First-principles data

Within r2SCAN, Cs2NaAlH6 [Fm-3m, #225] (remark: without LO-TO splitting) is found to have a top zone-centre optical mode of 1435 1/cm.

Cu3AsSe4 [P-43m, #215] was studied in PET-OMat-S (machine-learned potential) (remark: without LO-TO splitting), where its top zone-centre optical mode equals 202 1/cm.

La3In2Ga [P-3m1, #164] (uniaxial strain ε = -1.5% along [11-20]) was studied in HSE06 (remark: without LO-TO splitting), where its top zone-centre optical mode equals 146 1/cm.

Within PBEsol, ordered CdSe0.2Te0.8 [I-4, #82] (remark: without LO-TO splitting) is found to have a top zone-centre optical mode of 174 1/cm.

Within PBEsol, In2AlGaS4 [Cm, #8] ((010) biaxial strain, ε = +0.5%) (remark: without LO-TO splitting) is found to have a top zone-centre optical mode of 461 1/cm.

ordered GaP0.5Sb0.5 [I-42d, #122] was studied in PBEsol (remark: without LO-TO splitting), where its top zone-centre optical mode equals 353 1/cm.

Within BEEF-vdW, SC16 GaAs [Pa-3, #205] (remark: without LO-TO splitting) is found to have a top zone-centre optical mode of 237 1/cm. When GaAs (F-43m) is measured, the highest zone-centre phonon is 269.1 cm⁻¹ (polycrystal, 295 K, micro-Raman).

GaAl3As2Sb2 [P3m1, #156] (+1.12% shear deformation between [0001] and [11-20]) was studied in PET-OMat-S (machine-learned potential) (remark: without LO-TO splitting), where its top zone-centre optical mode equals 353 1/cm.

KHCl2 [I4/mcm] was studied in PBEsol (remark: without LO-TO splitting), where its top zone-centre optical mode equals 1046 1/cm.

PtPdIn [C2/m] (+5.4% shear strain between [010] and [001]) was studied in PBEsol (remark: without LO-TO splitting), where its top zone-centre optical mode equals 196 1/cm.

BaSr3Hf4O12 [P4/mmm, #123] was studied in r2SCAN (remark: without LO-TO splitting), where its top zone-centre optical mode equals 805 1/cm.

BiMoN3 [Pmc21] (on the lattice of YMoN3) was studied in PET-OMat-S+D3(BJ) (machine-learned potential) (remark: without LO-TO splitting), where its top zone-centre optical mode equals 890 1/cm.

Within r2SCAN, Y2SiMoO8 [I-4, #82] ((001) biaxial strain, ε = +1.2%) (remark: without LO-TO splitting) is found to have a top zone-centre optical mode of 886 1/cm.

Within r2SCAN, Ga4Al3PAs6 [R3m, #160] (uniaxial strain ε = -1.5% along [0001]) (remark: without LO-TO splitting) is found to have a top zone-centre optical mode of 414 1/cm.

CuHg2AlS4 [I-4, #82] was studied in r2SCAN (remark: without LO-TO splitting), where its top zone-centre optical mode equals 431 1/cm.

Within PBEsol, In2Ga2PAs3 [P3m1, #156] (uniaxial strain ε = +2.4% along [0001]) (remark: without LO-TO splitting) is found to have a top zone-centre optical mode of 310 1/cm.

Within PBEsol, Ba2AgO2F [R-3m, #166] (remark: without LO-TO splitting) is found to have a top zone-centre optical mode of 549 1/cm.

Within HSE06, Zr6CN5 [P-3m1, #164] (remark: without LO-TO splitting) is found to have a top zone-centre optical mode of 605 1/cm.

Within SevenNet-0 (machine-learned potential), V6CN2 [P-31m] (remark: without LO-TO splitting) is found to have a top zone-centre optical mode of 579 1/cm.

Within rVV10, BiSbS3 [Pmn2_1, #31] (with the lattice vectors of BiSbSe3) (remark: without LO-TO splitting) is found to have a top zone-centre optical mode of 296 1/cm.

Within r2SCAN, CuSn2 [I4/mcm, #140] (remark: without LO-TO splitting) is found to have a top zone-centre optical mode of 135 1/cm.

Li2MgSnSe4 [P2/m, #10] was studied in r2SCAN (remark: without LO-TO splitting), where its top zone-centre optical mode equals 307 1/cm.

Cu2InGaTe4 [I-4] (at 8 GPa) was studied in PBEsol (remark: without LO-TO splitting), where its top zone-centre optical mode equals 240 1/cm.

Al4NP3 [R3m, #160] was studied in GFN1-xTB (tight binding) (remark: without LO-TO splitting), where its top zone-centre optical mode equals 513 1/cm.